Sc8PdCu2 in C2/m, No. 12, substitutional silver impurity at the copper site (AgCu), 12.5% Ag doping
functional: r2SCAN
unit-cell edge length a: 16.02 angstrom
b lattice parameter: 4.754 angstrom
cell length c: 6.338 angstrom
mean dopant–neighbour distance over the 9 closest atoms: 2.924 angstrom
ΔV_atom/V_atom: 0.798 %

ScHfRuCo in P4mm, Nb substituting for Hf, 1 in 8
functional: r2SCAN
unit-cell edge length a: 3.185 angstrom
cell length c: 6.362 angstrom
mean dopant–neighbour distance over the 14 closest atoms: 2.901 angstrom
ΔV_atom/V_atom: -0.266 %

TaW2SnS8 in Imm2, No. 44
functional: r2SCAN+rVV10
unit-cell edge length a: 3.315 angstrom
b lattice parameter: 24.71 angstrom
cell length c: 5.774 angstrom

YbMgGe in Pnma
functional: r2SCAN
unit-cell edge length a: 7.300 angstrom
b lattice parameter: 4.364 angstrom
cell length c: 8.397 angstrom

SnGeSi10 in Pmm2, No. 25, substitutional cobalt impurity at the silicon site (CoSi) (site 7 of 10), 1 of 20 replaced
functional: r2SCAN
unit-cell edge length a: 3.913 angstrom
b lattice parameter: 3.907 angstrom
cell length c: 16.50 angstrom
mean dopant–neighbour distance over the 4 closest atoms: 2.243 angstrom
ΔV_atom/V_atom: -1.761 %

BeZnSe2 in P-4m2, No. 115, substitutional iodine impurity at the selenium site (ISe), 1 of 16 replaced
functional: r2SCAN
unit-cell edge length a: 3.833 angstrom
cell length c: 5.533 angstrom
mean dopant–neighbour distance over the 4 closest atoms: 2.740 angstrom
ΔV_atom/V_atom: 2.292 %

ScPt3Ga3 in R-3, No. 148
functional: r2SCAN
unit-cell edge length a: 6.753 angstrom
cell length c: 17.60 angstrom
mass per unit volume: 12.04 g/cm³
average nearest-neighbor distance: 2.561 angstrom
shortest interatomic contact: 2.528 angstrom

MgPt2 in I4_1/amd, No. 141, substitutional zinc impurity at the magnesium site (ZnMg), 1 of 8 replaced
functional: r2SCAN
unit-cell edge length a: 3.913 angstrom
cell length c: 23.94 angstrom
mean dopant–neighbour distance over the 12 closest atoms: 2.780 angstrom
ΔV_atom/V_atom: -0.615 %

YCuO3 in Pnma, No. 62, substitutional calcium impurity at the yttrium site (CaY), 1 of 8 replaced
functional: r2SCAN
unit-cell edge length a: 5.643 angstrom
b lattice parameter: 7.329 angstrom
cell length c: 5.209 angstrom
mean dopant–neighbour distance over the 8 closest atoms: 2.464 angstrom
ΔV_atom/V_atom: -4.259 %

ordered Ge0.6875Si0.3125 in Cm, No. 8
functional: r2SCAN
unit-cell edge length a: 6.848 angstrom
b lattice parameter: 3.957 angstrom
cell length c: 25.89 angstrom

Si4C3Ge in Pmm2, No. 25
functional: r2SCAN
unit-cell edge length a: 3.121 angstrom
b lattice parameter: 6.751 angstrom
cell length c: 4.671 angstrom

ZrCo5 in F-43m, Cu substituting for Co (16-fold site), 1 in 20
functional: r2SCAN
unit-cell edge length a: 6.720 angstrom
mean dopant–neighbour distance over the 16 closest atoms: 2.822 angstrom
ΔV_atom/V_atom: 0.147 %

SnAl4O7 in Pmn2_1, No. 31, substitutional selenium impurity at the oxygen site (SeO) (site 4 of 4), 1 of 28 replaced
functional: HSE06
unit-cell edge length a: 12.76 angstrom
b lattice parameter: 5.237 angstrom
cell length c: 5.146 angstrom
mean dopant–neighbour distance over the 3 closest atoms: 2.337 angstrom
ΔV_atom/V_atom: 4.303 %

InAu2SnBi in C2/m
functional: PBEsol
unit-cell edge length a: 13.82 angstrom
b lattice parameter: 4.383 angstrom
cell length c: 10.40 angstrom
mass per unit volume: 11.30 g/cm³
average nearest-neighbor distance: 2.825 angstrom
conventional unit cell angle β: 128.7 deg

AlN in P4_2/mnm, No. 136, substitutional scandium impurity at the aluminum site (ScAl), 1 of 32 replaced
functional: HSE06
unit-cell edge length a: 5.297 angstrom
cell length c: 3.111 angstrom
mean dopant–neighbour distance over the 4 closest atoms: 2.047 angstrom
ΔV_atom/V_atom: 1.045 %

2H-WS2 in P6_3/mmc, No. 194, substitutional tin impurity at the tungsten site (SnW), 1 of 8 replaced
functional: r2SCAN+D3(BJ)
unit-cell edge length a: 3.239 angstrom
cell length c: 12.27 angstrom
mean dopant–neighbour distance over the 6 closest atoms: 2.509 angstrom
ΔV_atom/V_atom: 3.432 %

Zn6S5Te in R3, No. 146, substitutional selenium impurity at the sulfur site (SeS) (site 3 of 3), 1 of 20 replaced
functional: r2SCAN
unit-cell edge length a: 6.752 angstrom
cell length c: 19.21 angstrom
mean dopant–neighbour distance over the 4 closest atoms: 2.434 angstrom
ΔV_atom/V_atom: 0.648 %

Hf5TaC2 in P3m1, No. 156, substitutional nitrogen impurity at the carbon site (NC) (next to 3 Hf and 3 Ta), 5.56% N doping
functional: r2SCAN
unit-cell edge length a: 3.203 angstrom
cell length c: 15.57 angstrom
mean dopant–neighbour distance over the 6 closest atoms: 2.243 angstrom
ΔV_atom/V_atom: -0.123 %

Zr2S in P-3m1, No. 164, substitutional chlorine impurity at the sulfur site (ClS), 1 of 9 replaced
functional: r2SCAN
unit-cell edge length a: 3.519 angstrom
cell length c: 5.693 angstrom
mean dopant–neighbour distance over the 6 closest atoms: 2.651 angstrom
ΔV_atom/V_atom: 0.164 %

UV2O6 in P-31m, No. 162
functional: PBEsol
unit-cell edge length a: 4.927 angstrom
cell length c: 4.807 angstrom
measured: a = 4.986, c = 4.755 Å (diffraction)

Ti3GaN2 in P6_3/mmc, No. 194, substitutional manganese impurity at the titanium site (MnTi) (3-fold site), 1 of 24 replaced
functional: r2SCAN
unit-cell edge length a: 2.998 angstrom
cell length c: 18.10 angstrom
mean dopant–neighbour distance over the 3 closest atoms: 2.121 angstrom
ΔV_atom/V_atom: -0.087 %

K3Ta2FeO9 in P-3m1
functional: r2SCAN
unit-cell edge length a: 5.512 angstrom
cell length c: 6.751 angstrom

ordered Sn0.1875Ge0.4375Si0.375 in Cm, No. 8
functional: r2SCAN
unit-cell edge length a: 7.051 angstrom
b lattice parameter: 4.070 angstrom
cell length c: 26.73 angstrom

SrRh2As2 in I4/mmm, No. 139, substitutional tin impurity at the arsenic site (SnAs), 1 of 10 replaced
functional: r2SCAN
unit-cell edge length a: 4.073 angstrom
cell length c: 12.20 angstrom
mean dopant–neighbour distance over the 4 closest atoms: 2.615 angstrom
ΔV_atom/V_atom: 1.476 %

IrGe4 in P3121, Mn substituting for Ge (site 1 of 3), 1 in 24
functional: r2SCAN
unit-cell edge length a: 6.217 angstrom
cell length c: 7.810 angstrom
mean dopant–neighbour distance over the 9 closest atoms: 2.755 angstrom
ΔV_atom/V_atom: -0.248 %

Fe3B2 in P4/mbm, No. 127
functional: PBEsol
unit-cell edge length a: 5.428 angstrom
cell length c: 2.837 angstrom
mass per unit volume: 7.516 g/cm³
average nearest-neighbor distance: 2.028 angstrom
shortest interatomic contact: 1.853 angstrom

ordered Hf1.5Ti1.5CN2 in P3m1, No. 156, substitutional molybdenum impurity at the hafnium site (MoHf) (site 2 of 3), 1 of 12 replaced
functional: r2SCAN
unit-cell edge length a: 3.130 angstrom
cell length c: 15.26 angstrom
mean dopant–neighbour distance over the 6 closest atoms: 2.274 angstrom
ΔV_atom/V_atom: -0.501 %

ordered AlP0.75As0.25 in Pmm2, No. 25, substitutional lead impurity at the aluminum site (PbAl) (next to 4 P), 1 of 16 replaced
functional: r2SCAN
unit-cell edge length a: 3.945 angstrom
b lattice parameter: 7.880 angstrom
cell length c: 5.576 angstrom
mean dopant–neighbour distance over the 4 closest atoms: 2.689 angstrom
ΔV_atom/V_atom: 2.678 %

TiNiAl5 in R3m, No. 160, substitutional tantalum impurity at the titanium site (TaTi), 1 of 4 replaced
functional: r2SCAN
unit-cell edge length a: 2.855 angstrom
cell length c: 45.12 angstrom
mean dopant–neighbour distance over the 12 closest atoms: 2.836 angstrom
ΔV_atom/V_atom: 0.389 %

Pt3Au in Pm-3m, Cu substituting for Au, 1 in 8
functional: r2SCAN
unit-cell edge length a: 3.971 angstrom
mean dopant–neighbour distance over the 12 closest atoms: 2.758 angstrom
ΔV_atom/V_atom: -1.053 %

HgGeF6 in R-3, Cl substituting for F, 1 in 24
functional: HSE06
unit-cell edge length a: 5.435 angstrom
cell length c: 14.31 angstrom
⟨dNN⟩ at the dopant site: 2.320 angstrom
ΔV_atom/V_atom: 3.849 %

SnSi13 in Imm2, No. 44, substitutional arsenic impurity at the silicon site (AsSi) (site 1 of 7), 1 of 26 replaced
functional: r2SCAN
unit-cell edge length a: 3.915 angstrom
b lattice parameter: 27.29 angstrom
cell length c: 5.517 angstrom
mean dopant–neighbour distance over the 4 closest atoms: 2.449 angstrom
ΔV_atom/V_atom: 0.100 %